First-principles data

Compound & Space group & System & Theory & Remark & Maximum zone-center phonon frequency (no LO-TO splitting) [cm-1] & observed \\
\hline
ordered TaSi$_{1.5}$Ge$_{2.5}$ & R3m & - & PET-OMat-S (machine-learned potential) & without LO-TO splitting & 388 & - \\
CaZn$_{2}$In & P4/mmm & - & vdW-DF-cx & without LO-TO splitting & 228 & - \\
MgTi5 & P-6m2 & - & EAM (force field) & without LO-TO splitting & 294 & - \\
CsLiGeF$_{6}$ & P312 & -1.5% (0001) biaxial strain & HISS & without LO-TO splitting & 641 & - \\
Ca$_{2}$P$_{2}$O$_{7}$ & C2/m & - & MACE-MPA-0 (machine-learned potential) & without LO-TO splitting & 1039 & - \\
CuHg$_{2}$InTe$_{4}$ & Cm & - & DFT (PBEsol) & without LO-TO splitting & 170 & - \\
Ta$_{4}$W & R-3m & under uniaxial strain of -4.5% in the [11-20] direction, other dimensions fixed & EAM (force field) & without LO-TO splitting & 179 & - \\
Li$_{2}$TlPO$_{4}$ & I-42m & under uniaxial strain of -1% in the [100] direction & r2SCAN meta-GGA & without LO-TO splitting & 984 & - \\
In2Ga2N3Sb & R3m & at 16 GPa & PET-OMat-S (machine-learned potential) & without LO-TO splitting & 651 & - \\
wurtzite MgTe & - & at a pressure of 1 GPa & DFT (PBEsol) & without LO-TO splitting & 270 & - \\
ordered Si$_{0.5}$Ge$_{0.5}$O$_{2}$ & P1 & - & rigid-ion Morse (force field) & doubtful; without LO-TO splitting & 1077 & - \\
KCd$_{2}$InSe$_{4}$ & I-42m & +2% (001) biaxial strain & MACE-MPA-0 (machine-learned potential) & doubtful: it relaxed to a cell whose proportions differ from the given one's by over 8%; without LO-TO splitting & 198 & - \\
NbRh$_{2}$Cu & P4/mmm & - & DFT (PBEsol) & without LO-TO splitting & 232 & - \\
In2AsPSe8 & P1 & - & rVV10 & without LO-TO splitting & 386 & - \\
PbTe & P6$_{3}$/mmc & under uniaxial strain of +1.6% in the [11-20] direction, other dimensions fixed & DFT (PBEsol) & without LO-TO splitting & 105 & unstrained PbTe (rock salt, Fm-3m): highest zone-centre phonon = 18 cm⁻¹ (5 K, optical spectroscopy) \\
ordered Cd$_{0.25}$Zn$_{0.75}$S$_{0.75}$Se$_{0.25}$ & R3m & [0001]–[11-20] shear strain: +4.5% & r2SCAN meta-GGA & without LO-TO splitting & 338 & - \\
Y$_{3}$SiC & Pm-3m & cell parameters taken from Sc$_{3}$SiC & HSE06 hybrid DFT & without LO-TO splitting & 612 & - \\
Cs$_{4}$AuCuAs$_{2}$ & C2/m & - & DFT (PBEsol) & without LO-TO splitting & 267 & - \\
AgCuCdSiS$_{4}$ & I-4 & - & r2SCAN meta-GGA & without LO-TO splitting & 497 & - \\
CuSi$_{2}$P$_{3}$ & Imm2 & at a pressure of 6 GPa & DFT (PBEsol) & without LO-TO splitting & 551 & - \\
CaZn$_{2}$SO$_{6}$ & R-3 & - & r2SCAN+D3(BJ) & without LO-TO splitting & 743 & - \\
MgTiAg$_{4}$ & Cmmm & - & r2SCAN meta-GGA & without LO-TO splitting & 251 & - \\
Ta$_{2}$Si & I4/mcm & -1.5% (001) biaxial strain & HSE06 hybrid DFT & without LO-TO splitting & 441 & - \\
clausthalite (PbSe) & - & under uniaxial strain of -3.6% in the [111] direction, other dimensions fixed & GFN1-xTB (tight binding) & without LO-TO splitting & 48 & unstrained PbSe (NaCl type, Fm-3m): zone-centre TO phonon = 44 cm⁻¹ (77 K) \\
Ca$_{2}$Pt$_{5}$AuAl$_{4}$ & Cmmm & under uniaxial strain of +1.5% in the [001] direction & HSE06 hybrid DFT & without LO-TO splitting & 408 & - \\
LuScTe2BrCl & Pmm2 & -1.5% biaxial strain in the (001) plane & PET-OMAD-S+D3(BJ) (machine-learned potential) & without LO-TO splitting & 288 & - \\
La2AgP2O & C2/m & - & MACE-MPA-0 (machine-learned potential) & without LO-TO splitting & 429 & - \\
ordered In$_{0.4}$Ga$_{0.6}$P$_{0.4}$As$_{0.6}$ & Imm2 & +2% biaxial strain in (001), no Poisson relaxation & PET-MAD-S 1.6 (machine-learned potential) & without LO-TO splitting & 332 & - \\
TaAsO$_{5}$ & P4/nmm & - & DFT (PBEsol) & without LO-TO splitting & 985 & - \\
SiC & Amm2 & - & PET-OMat-S (machine-learned potential) & without LO-TO splitting & 772 & SiC (3-layer polytype, F-43m): highest zone-centre phonon = 795 cm⁻¹ (Raman) \\
Cd$_{3}$SnSe$_{4}$ & I-42m & - & DFT (PBEsol) & without LO-TO splitting & 176 & - \\
Nb3Ga2 & P4/mbm & - & r2SCAN meta-GGA & without LO-TO splitting & 317 & - \\